DFT results

We ran DFT (PBEsol) on the hexagonal AgSc6Te2 (10-10) surface (P-62m) (thickness t = 13.5 Å) and found that its vacuum work function is 3.51 eV.

We ran DFT (PBEsol) on Sn replacing Pd (Sn_Pd) (11-fold site) in trigonal Pd2Ge (P31m) (1 out of 18) and found that its substitutional energy is 1.32 eV.

We ran HSE06 hybrid DFT on the tetragonal InPdZr6 (100) surface (I4/mmm) (thickness t = 8.8 Å) and found that its DOS within ~0.2 eV of EF is 0.782 states/eV per atom.

When the (11-20) surface of RbScTe2 (R-3m) (10.6 Å film) is calculated with DFT (PBEsol), the EA is 3.20 eV.

We ran DFT (PBEsol) on the monoclinic Pd4PtTa2 (001) surface (C2/m) (thickness t = 12.6 Å) and found that its vacuum work function is 4.79 eV.

When a (11-20) surface slab of AlAg3 (t ≈ 9 Å, outermost Ag atoms replaced with Zn) is calculated with HSE06 hybrid DFT (remark: doubtful), the DOS within ~0.2 eV of EF is 0.168 states/eV per atom.

When trigonal CoCu9Sb2 (P-3m1) is calculated with r2SCAN meta-GGA (remark: doubtful), the DOS within ~0.4 eV of EF is 0.323 states/eV per atom and the formation energy referenced to the Pm-3m phases of Cu3Sb and Cu3Co is 39.49 meV/atom.

We ran DFT (PBEsol) on a neutral La-on-Mg antisite (La_Mg) (next to 4 Ca and 4 La) in tetragonal LaMg4Ca3 (P4/mmm) (32-atom cell, chemical potentials of the pure elements) and found that its ΔEf is 0.34 eV.

When orthorhombic copper metagermanate is calculated with HISS (remark: not the ground state), the calculated maximum gap around the Fermi energy is 4.351 eV, the calculated ε(lowest unoccupied) − ε(highest occupied) is 4.351 eV and the largest single-site spin moment (m_max) is 0.800 μ_B. Experimentally, it has an optical gap of 3.5 eV (roughly, at an unstated temperature, from the absorption edge).

When the (100) surface of Rh2Pt (Pnma) (5.4 Å film) is calculated with r2SCAN meta-GGA, the average nearest-neighbor distance is 2.595 Å, the slab thickness between the outermost nuclei is 3.824 Å and the shortest interatomic contact is 2.559 Å.

When orthorhombic NiPt4Co2Fe3 (Pmm2) is calculated with EAM (force field), the Hill-averaged shear modulus GH is 50.65 GPa, the Young's modulus (Voigt–Reuss–Hill average) is 139.9 GPa, the Poisson's ratio (Voigt–Reuss–Hill average) is 0.381, the speed of sound (longitudinal, polycrystalline) is 4.196 km s⁻¹, the polycrystalline transverse sound velocity is 1.839 km s⁻¹ and the Debye temperature from elastic constants is 266.6 K.

We ran HISS on a neutral Zn vacancy defect (v_Zn) (next to 8 La) in tetragonal Zn3La2Ca (P4/mmm) (supercell of 24 atoms) and found that its DOS within ~0.4 eV of EF is 0.693 states/eV per atom.

We ran HSE06 hybrid DFT on a neutral Pt vacancy (next to 5 Al and 3 Ni) in Pt2NiAl3 (R3m) (24-atom cell) and found that its DOS within ~0.4 eV of EF is 0.393 states/eV per atom.

We ran r2SCAN+rVV10 on the rhombohedral Ni3Pt (10-10) surface (R-3m) (thickness t = 6.8 Å) and found that its vacuum work function is 4.92 eV.

When the orthorhombic NiCdF4 (100) surface (Cmmm) (thickness t = 10.4 Å) is calculated with DFT (PBEsol), the surface energy σ is 0.60 J m-2.

When the (010) surface of SrAg2InGa (Imm2) (4.5 Å film) is calculated with rMS-RPBEl, the DOS within ~0.2 eV of EF is 0.544 states/eV per atom.